[r2SCAN meta-GGA] MgF2 (space group Pa-3), at 20 GPa: volume = 8.8 A^3/atom [lab value: MgF2 (P42/mnm) at ambient pressure: volume 10.88 Å³/atom (diffraction)]
[DFT (PBE)] GeTiCSn (space group Pmm2), (001)-plane biaxial strain: +0.5%: volume = 19.8 A^3/atom
[DFT (PBEsol)] intermetallic ScMoGa2 (space group Pmm2): volume = 16.7 A^3/atom
[rev-vdW-DF2] Li2IrIn (space group F-43m): volume = 15.7 A^3/atom [lab value: Li2IrIn (Fm-3m): volume 17.01 Å³/atom (diffraction)]
[PET-OMat-S (machine-learned potential)] tin(IV) oxide (SnO2) (space group I4/m), under uniaxial strain of +1.6% in the [001] direction: volume = 15.8 A^3/atom [lab value: unstrained SnO2 (P42/mnm): volume 11.92 Å³/atom (diffraction)]
[rev-vdW-DF2] calcium tin chloride (CaSnCl4) (space group P4/nmm): volume = 25.6 A^3/atom
[MACE-MPA-0 (machine-learned potential)] wurtzite beryllium selenide (space group P63mc): volume = 17.9 A^3/atom
[SevenNet-0 (machine-learned potential)] Si2CGe (space group Pm) (remark: doubtful: it relaxed to a cell whose proportions differ from the given one's by over 8%): volume = 15.4 A^3/atom
[MACE-MPA-0 (machine-learned potential)] Al2GaInAsSb3 (space group Pm), under uniaxial strain of +2% in the [010] direction: volume = 29.9 A^3/atom
[r2SCAN meta-GGA] hexagonal dicobalt germanide: volume = 11.2 A^3/atom
[MACE-MPA-0+D3(BJ) (machine-learned potential)] lutetium gallium indium oxide (Lu2GaInO6) (space group P-6m2): volume = 12.8 A^3/atom
[DFT (PBEsol)] SiGe (space group P3m1), +1.5% uniaxial strain along [0001]: volume = 21.7 A^3/atom
[DFT-LDA] KLaTi2O6 (space group P4/mmm), -3% biaxial strain in the (100) plane: volume = 11.0 A^3/atom
[PET-OMat-S (machine-learned potential)] AlAsO4 (space group P3121), -1.6% uniaxial strain along [0001]: volume = 14.5 A^3/atom [lab value: unstrained AlAsO4 (P3121): volume 13.66 Å³/atom (diffraction)]
[DFT (PBE)] scandium orthoaluminate (ScAlO3) (space group R32): volume = 10.3 A^3/atom [lab value: ScAlO3 (Pnma): volume 9.30 Å³/atom (283 K, diffraction)]
[PET-OMAD-S (machine-learned potential)] BAl5P6 (space group Cm): volume = 18.8 A^3/atom
[MACE-MPA-0 (machine-learned potential)] tantalum niobium carbide (Ta3Nb2C5) (space group C2/m), (001)-plane biaxial strain: +1%: volume = 11.4 A^3/atom
[PET-OMat-S (machine-learned potential)] titanium niobium aluminum carbide (TiNbAlC) (space group P-3m1): volume = 14.4 A^3/atom
[PET-MAD-S 1.6 (machine-learned potential)] scandium gallium nitride (Sc2GaN3) (space group P-3m1), under uniaxial strain of -0.8% in the [11-20] direction: volume = 10.6 A^3/atom
[CHGNet 0.3.0 (machine-learned potential)] 4H-germanium, (0001)-plane biaxial strain: +1.5%: volume = 23.9 A^3/atom [lab value: unstrained Ge (Fd-3m): volume 22.63 Å³/atom (298 K, diffraction)]
[PET-OMat-S (machine-learned potential)] intermetallic ScRu2 (space group P63/mmc): volume = 16.4 A^3/atom
[EAM (force field)] intermetallic Zr3Cu (space group Pm-3m): volume = 20.0 A^3/atom
[DFT (PBEsol)] potassium strontium lanthanum oxide (K2Sr3La2O7) (space group Immm), under uniaxial strain of +1.2% in the [100] direction: volume = 18.2 A^3/atom
[PET-OMat-S (machine-learned potential)] zirconium tantalum carbide (ZrTaC2) (space group R-3m), under uniaxial strain of -1.2% in the [0001] direction: volume = 12.0 A^3/atom